When GaNbS2Se2 (P3m1) (lattice fixed to that of ScNbS2Se2) is calculated with PBE+D3(BJ), the average distance from each atom to its closest neighbor is 2.512 angstrom and the mean distance d_avg of the 6 nearest atoms from the Ga site is 2.550 angstrom.

When FeMnNiPd (Pmmm) (lattice fixed to that of FePtPdNi) is calculated with GGA-PBEsol, the N(E) within ~0.2 eV of E_F is 1.050 states/eV per atom, the Fermi-surface average of v_F is 3.122 10⁵ m/s, the spin polarisation in the vicinity of the Fermi level is -46.01 % and the maximum spin magnetic moment on a single atom is 3.382 μ_B.

When Ge2Ru2Th (I4/mmm) (uniaxial ε_[110] = +1.6%, ε_⊥ = 0) is calculated with GGA-PBEsol (remark: without LO-TO splitting), the highest Γ-point phonon frequency is 285 1/cm.

When Hf5CN4 (I4/mmm) (-4.5% uniaxial strain along [110], other dimensions held) is calculated with GGA-PBE, the average distance from each atom to its closest neighbor is 2.174 angstrom, the shortest N nearest-neighbour distance is 2.174 angstrom and the longest N bond length in the first coordination shell is 2.316 angstrom.

When Co2FeMoP2 (P-62m) (uniaxially strained by +3% along [0001]) is calculated with SevenNet-0 (machine-learned potential), the cell volume per atom is 11.7 Å3/atom.

We ran LDA on NaFeO2 (R-3m) (spins ferromagnetic) and found that its cell parameter a is 2.855 angstrom, its lattice parameter c is 15.22 angstrom, its theoretical density is 5.140 g/cm³ and its average distance from each atom to its closest neighbor is 2.004 angstrom. Experiment gives NaFeO2 (F5_1 type, R-3m) a = 3.03, c = 15.96 Å. Experiment gives NaFeO2 (phase not stated) a density of 4.05 g/cm³.

When I6Na2Pd (I4/mmm) is calculated with GGA-PBE, the formation enthalpy is -0.66 eV/atom.

We ran LDA on Al4TeSe2S (P3m1) (+1.5% biaxial strain in the (0001) plane) and found that its cell volume per atom is 25.1 Å3/atom.

We ran GGA-PBEsol on ordered Sn0.25Ge0.75Te (C2/m) (uniaxially strained by +0.8% along [001]) and found that its cell parameter a is 14.02 angstrom, its cell parameter along the b axis is 4.227 angstrom, its lattice parameter c is 7.409 angstrom, its theoretical density is 6.513 g/cm³, its average distance from each atom to its closest neighbor is 2.952 angstrom and its shortest Ge nearest-neighbour distance is 2.924 angstrom.

We ran GFN1-xTB (tight binding) on C3Ge5 (Pm) and found that its cell volume per atom is 15.3 Å3/atom.

When wurtzite OZn (+3% [11-20]/[0001] shear strain) is calculated with HSE06@PBE, the computed minimum direct band gap is 2.640 eV. When unstrained OZn (P63mc) is measured, the band gap is 3.35 eV (300 K).

When CoPtSi (F-43m) is calculated with SevenNet-0 (machine-learned potential), the Hill shear modulus is 42.80 GPa, the modulus of elasticity (Hill average) is 120.0 GPa, the elastic stiffness constant C11 is 252.7 GPa, the elastic stiffness constant C12 is 178.3 GPa, the elastic stiffness constant C44 is 47.01 GPa and the polycrystalline Poisson's ratio ν (Hill average) is 0.402.

We ran PET-MAD-S 1.6 (machine-learned potential) on AlCsSeTe (Fmmm) (uniaxially strained by +1.5% along [010]) and found that its strain energy is 0.504 meV/atom and its axial stress under uniaxial loading (tensile positive) is 0.296 GPa.

When CoAuCu (P3m1) (at 2.5 GPa) is calculated with PW91, the N(E) within ~0.2 eV of E_F is 0.865 states/eV per atom and the maximum spin magnetic moment on a single atom is 1.777 μ_B.

When ordered Ta0.5Nb0.5W (C2/m) (C2/m ordering, 67% unlike pairs) is calculated with PET-MAD-S 1.6 (machine-learned potential), the Hill shear modulus is 70.37 GPa, the modulus of elasticity (Hill average) is 186.8 GPa, the largest normal-mode wavenumber at the simulation cell's Brillouin-zone center is 209.8 1/cm and the relative energy E_rel (reference: P2/m ordering) is 4.054 meV/atom.

We ran GGA-PBE on As3K5Sr2 (I4/mmm) (remark: doubtful: the gap is so narrow that the bands may be inverted) and found that its CBM effective mass is 0.12 m_0.

We ran LDA on an atomically thin sheet of PbTe and found that its computed minimum direct band gap is 1.068 eV.

When Bi2MnNb (P-3m1) is calculated with PET-OMat-S (machine-learned potential), the B_0 is 55 GPa.

When rutile F2Mg (P42/mnm) is calculated with RPBE, the lowest zone-center optical phonon frequency (negative if imaginary) is 81.78 1/cm.

When Cd5SeTe4 (I-4) (+1.5% uniaxial strain along [110]) is calculated with LDA, the CBM effective mass is 0.04 m_0.

We ran GGA-PBE on GaAlP2 (P3m1) and found that its cell volume per atom is 20.9 Å3/atom.

We ran r²SCAN on Pt4SSe4Te3 (P3m1) (remark: doubtful: the average over energy may be far from the value at the Fermi level itself, and can even change the other way) and found that its N(E) within ~0.4 eV of E_F is 0.289 states/eV per atom.

We ran LDA on layered Li2MnO3 (C2/m) (at 12 GPa) and found that its cell parameter a is 4.717 angstrom, its cell parameter along the b axis is 8.164 angstrom, its lattice parameter c is 4.759 angstrom, its theoretical density is 4.487 g/cm³, its average distance from each atom to its closest neighbor is 1.886 angstrom and its shortest Mn nearest-neighbour distance is 1.854 angstrom. In experiments on Li2MnO3 (monoclinic layered, C2/m), a = 4.926, b = 8.512, c = 5.022 Å (powder XRD, on the paper's own axes). In experiments on Li2MnO3 (monoclinic, C2/m) at ambient pressure, the density is 3.9 g/cm³.

When a sheet of CoCl2 is calculated with r2SCAN+rVV10, the maximum spin magnetic moment on a single atom is 2.604 μ_B.

We ran MEAM (force field) on MnNi (Amm2) (uniaxially strained by +3% along [010]) and found that its cell volume per atom is 11.8 Å3/atom. In experiments on unstrained MnNi (P4/mmm), the volume is 11.89 Å³/atom (diffraction).

When AlAsGa3N2P (Cm) is calculated with r²SCAN, the cell volume per atom is 15.6 Å3/atom.

We ran GGA-PBEsol on AlAsIn2P2 (P3m1) and found that its direction-averaged hole mass m_h (harmonic mean) is 0.142 m_0, its Hill shear modulus is 33.85 GPa, its modulus of elasticity (Hill average) is 87.12 GPa, its elastic stiffness constant C11 is 119.1 GPa and its elastic stiffness constant C12 is 45.01 GPa.

We ran GFN1-xTB (tight binding) on AlAs3GaIn (P3m1) and found that its B_0 is 60 GPa.

We ran GGA-PBEsol on Zr2VN (P63/mmc) (on the lattice of Zr2AlN) and found that its net magnetic moment μ is 0.37 Bohr magnetons per atom.

We ran GGA-PBEsol on CdGeO6PbZn (R3) and found that its CBM effective mass is 0.14 m_0.

When Ge3Sb4 (Fd-3m) is calculated with optB88-vdW, the lowest zone-center optical phonon frequency (negative if imaginary) is -44.95 1/cm.

When MnRbSb (P4/nmm) (lattice fixed to that of CsMnSb) is calculated with GGA-PBE, the maximum spin magnetic moment on a single atom is 4.147 μ_B. As measured, unstrained MnRbSb (P4/nmm) has an ordered moment of 4.22 μB (for Mn, at 9.9 K, by neutron diffraction).